Simulation summary

Boltzmann equation in r2SCAN gives Be3CuBS5 (C222_1) (temperature: 300) a r²SCAN-calculated mean κ_ph at 300 K of 18.7 W m⁻¹ K⁻¹, a 300 K lattice thermal conductivity (LTC) in the lowest-κ direction from r2SCAN Boltzmann transport calculations of 15.29 W m⁻¹ K⁻¹, a lattice thermal conductivity anisotropy ratio κ_max/κ_min at 300 K (BTE, r2SCAN) of 1.36, a mean ratio of phonon line width to phonon frequency at 300 K (DFT-BTE, r2SCAN) of 0.70 % and a r2SCAN BTE coherent share of κ_lat at 300 K of 1.92 %. DFT-r2SCAN gives barium monoxide (BaO) (F-43m) a V/N of 26.0 Å³ per atom. a learned potential, on a structure that the potential relaxed and DFT didn't predicts that Ho4As3 (C2/m) has a V_MLIP (MLIP-relaxed geometry, not DFT-relaxed) of 25.83 Å³ per atom, a MLFF formation energy E_form of the MLFF-optimised structure without DFT re-optimisation of -1.386 eV per atom and a ΔE_MLIP vs. competing phases (MLIP-relaxed, not DFT-relaxed) of 89 meV/atom. DFT-r2SCAN predicts that Au4TiSc (P4/mmm) (remark: the magnetic order is undecided) has a maximum local magnetic moment of 0.52 μ_B, a saturation magnetization of 0.00 T, a magnitude of the spin polarization at the Fermi level of 0.00 % and an E(lowest non-FM order) − E(FM) of -3 meV per magnetic atom. r2SCAN+rVV10 gives Ga4Zn9Te11 (Pm) a V/N of 28.1 Å³ per atom. r2SCAN+U gives TiPt2O4 (I4_1/amd) a K_0 of 112 GPa. DFT-r2SCAN gives PmNi3Ge2 (P6/mmm) a mass density of 8.51 g/cm^3, a decomposition energy (negative if stable) of 97 meV/atom and a N(E_F) of 0.59 per eV per atom. r2SCAN+DMFT at 600 K with a fixed double counting, paramagnetic, with an assumed rate for phonons gives MnCrSi4 (P4/mmm) (remark: with mostly assumed scattering) a DMFT-calculated specific electrical resistance at 600 K of 253 uOhm cm and a thermoelectric power calculated within DMFT at 600 K of -25 μV/K. DFT-PBEsol gives Al4ZnNi (R-3m) a theoretical band gap of 0.00 eV. r2SCAN+rVV10 predicts that TlSbTe2 (P21/c) (temperature: 300) has a lattice thermal conductivity along the most conductive direction at 300 K (BTE, r2SCAN) of 0.57 W m⁻¹ K⁻¹, a κ_L (avg., isotopically pure, 300 K, r2SCAN-BTE) of 0.42 W m⁻¹ K⁻¹, a τ_4ph⁻¹/τ_tot⁻¹ for heat-carrying modes (r2SCAN-BTE, T = 300 K) of 16.1 %, a phonon mean free path at which the normalized cumulative κ_L reaches 0.5 (BTE with r2SCAN, T = 300 K) of 6.4 nm, a lattice thermal conductivity along the a axis at 300 K from the Boltzmann transport equation with r2SCAN of 0.29 W m⁻¹ K⁻¹ and a lattice thermal conductivity along the b axis at 300 K (BTE, r2SCAN) of 0.57 W m⁻¹ K⁻¹. In the lab, TlSbTe2 (α-NaFeO2 type, R-3m) shows a thermal conductivity of 0.6 W/(m K) (lattice part). HSE06+D3 gives LiNaTe (P4/nmm) a V/N of 24.9 Å³ per atom. In the lab, LiNaTe (Pnma) shows a volume of 25.07 Å³/atom (diffraction). DFT-r2SCAN gives Bi2AlRh3(11-21) (P6_3/mcm) an E_surf of 0.82 J m⁻². HSE06, with r2SCAN's spin-orbit correction gives GaInSe3 (Cc) (wavelength: 470, thickness: 400, diameter: 20, bias: 0.8, gap: HSE06, bands: semilocal) a theoretical photodiode band gap of 1.75 eV. r2SCAN+rVV10 predicts that Al2MgSc (I4/mmm) has a magnetic moment of 0.00 μ_B/atom. r2SCAN+rVV10 gives Cs2BrCl5 (P2_1/m) a V/N of 33.3 Å³ per atom. DFT-r2SCAN gives K14Mg13ZnH16F26 (P-42m) a mass density of 2.71 g/cm^3, a decomposition energy (negative if stable) of 39 meV/atom and a cohesive energy per atom of 3.67 eV per atom. the Bethe-Salpeter equation (on r2SCAN's bands) gives SbAs7Cl20 (P1) a BSE-calculated electron–hole binding energy of the lowest-lying spin-singlet exciton of 1.339 eV, an energy of the first non-dark singlet exciton relative to the lowest singlet of 373 meV and an exciton singlet–triplet splitting of 1351.4 meV. DFT-r2SCAN predicts that lanthanum orthoniobate (LaNbO4) (Cmc2_1) has a V/N of 13.7 Å³ per atom. As measured, LaNbO4 (C2/c) has a volume of 13.95 Å³/atom (diffraction). DFT-r2SCAN gives Cu2ZnSiTe4 (I-4) a K_0 of 56 GPa. DFT-r2SCAN gives Rh2H3(01-12) (R-3c) an E_surf of 0.89 J m⁻². r2SCAN+rVV10, from the Fermi surface predicts that SnF3 (P6/mmm) has a ⟨ħω_p⟩ of 2.80 eV. DFT-r2SCAN predicts that Ni4LaCsP4 (P4/nmm) has a K_0 of 67 GPa. DFT-HSE06 gives GaKTe2 (I4/mcm) a theoretical band gap of 1.36 eV. the bands' velocities (r2SCAN, with PBEsol's spin-orbit correction) gives Au2AgK2 (Immm) (spin-orbit: if heavy) an unscreened plasma frequency (r2SCAN, spin-orbit corrected where applicable) of 4.37 eV.